Computed values

crystal; space group; system; method; remark; result; experiment
CdHgZnS3; #156; -; Stillinger-Weber (force field); without LO-TO splitting; highest-frequency Γ mode without LO–TO splitting 445 cm⁻¹; -
CuMoF6; #148; -; WC; -; "N(E) within ~0.2 eV of E_F 0.713 states/eV per atom; spin polarization around the Fermi energy 100 %; largest single-site spin moment (m_max) 1.093 μ_B"; -
Sr2MgTe3; #164; -; MS2; -; average volume per atom 33 Å^3/atom; -
In7P5Sb2; #160; -; r²SCAN; -; average volume per atom 28 Å^3/atom; -
MnPd8; #139; -1% (110) biaxial strain; PET-OMat-S (machine-learned potential); -; "strain energy E_s 1.211 meV atom⁻¹; average in-plane stress (σ_xx + σ_yy)/2 (tensile > 0) -1.347 GPa"; -
Cd3Hg2S4Se; #119; -; GGA-PBEsol; -; average volume per atom 26 Å^3/atom; -
Pt4MgGa5; #8; -; HSE; -; N(E) within ~0.2 eV of E_F 0.216 states/eV per atom; -
LuFe10P2; P4/nmm; -; GGA-PBE; -; computed band gap on the k-point mesh, which may exceed the true gap (0 if below 0.1 eV) 0.00 eV; -
LiIn3P2Te2; #115; -; HSE; -; heat of formation -0.5 eV per atom; -
FeCdSi5; #40; -; r²SCAN; -; "mass per unit volume 4.698 g/cc; average nearest-neighbor distance 2.371 Å; unit-cell parameter a 7.125 Å; lattice parameter b 7.503 Å; c-axis lattice parameter 8.163 Å; avg. NN distance at the Si site (11 neighbors) 2.799 Å"; -
Ta2GaSi; #194; -; PET-OMat-S (machine-learned potential); -; bulk modulus 150 GPa; -
α-Ta2C; -; -1.5% (10-10) biaxial strain; MACE-MPA-0 (machine-learned potential); -; average volume per atom 14 Å^3/atom; unstrained Ta2C (P-3m1): volume = 13.77 Å³/atom (293 K, diffraction)
WAs; #194; -; MS2; -; N(E) within ~0.2 eV of E_F 0.733 states/eV per atom; -
SnGeO3; #63; -; HSE; -; "mass per unit volume 6.026 g/cc; average nearest-neighbor distance 1.982 Å; unit-cell parameter a 2.907 Å; lattice parameter b 12.06 Å; c-axis lattice parameter 7.523 Å; avg. NN distance at the Sn site (8 neighbors) 2.665 Å"; -
InGa3Al3As7; R3m; -1.5% biaxial strain in the (0001) plane; HSE; -; average volume per atom 23 Å^3/atom; -
HfZrSnSe6; P3m1; at 1 GPa; optB88-vdW; -; N(E) within ~0.2 eV of E_F 0.404 states/eV per atom; -
Bi2WO6; #12; under uniaxial strain of -3% in the [010] direction; mBJ; -; computed lowest direct bandgap 2.819 eV; -
In2Al3As3P2; #44; -; PET-MAD-S 1.6 (machine-learned potential); without LO-TO splitting; highest-frequency Γ mode without LO–TO splitting 424 cm⁻¹; -
AlNi2Cu5; C2/m; -; PBEsol+DMFT; -; "highest long-lived on-site d-electron moment in the paramagnetic (PM) phase 0.065 μ_B; largest instantaneous d-electron local moment 0.943 μ_B; quasiparticle mass enhancement factor m*/m_b 1.217"; -
NbP2; C2/m; -1% biaxial strain in the (010) plane; r²SCAN; -; "longest Nb–X distance (X = first-shell neighbor) 3.313 Å; strain component in the direction normal to (010) 0.621 %"; -
Zr8Fe3Pt; C222; +3.6% shear strain between [001] and [010]; LDA; -; N(E) within ~0.4 eV of E_F 1.106 states/eV per atom; -
SrNi2P2; #139; +1.2% (110) biaxial strain; WC; -; N(E) within ~0.2 eV of E_F 0.638 states/eV per atom; -
C8H6BrN; #2; -; HSE06+D3; -; computed E_g 4.5 eV; -
antiperovskite Ba3SnO; -; under uniaxial strain of -3% in the [001] direction; WC; -; "strain energy E_s 6.587 meV atom⁻¹; σ (uniaxial, tension positive) -2.317 GPa"; -
Mg2CdI6; C2/m; at 2 GPa; HSE06+D3; -; computed E_g 3.3 eV; -
Be2CuScTe4; #39; -; DSH; -; computed E_g 2.1 eV; -
RuCo2Ni2Si10; #160; -; GGA-PBEsol; -; average volume per atom 13 Å^3/atom; -
V2CrRh9; P4/mmm; on the lattice of V2CrCo9; r²SCAN; -; bulk modulus 800 GPa; -
MnCo5Ga4; P4/mmm; -; MACE-MPA-0 (machine-learned potential); -; heat of formation -0.3 eV per atom; -
Lu6P2SbAs3; #8; -; HSE; doubtful: it includes the strain energy of another functional's geometry; heat of formation -1.6 eV per atom; -
Sb2S3; P21/m; -; GGA-PBEsol; -; average volume per atom 26 Å^3/atom; Sb2S3 (Pnma): volume = 24.16 Å³/atom (diffraction)
IrIn2; #225; -; BLYP; -; "elastic constant C44 29.09 GPa; polycrystalline Poisson's ratio ν (Hill average) 0.352; longitudinal sound velocity v_l (polycrystalline) 3.518 km s⁻¹; polycrystalline transverse sound velocity 1.682 km s⁻¹; θ_D^el 197.0 K"; -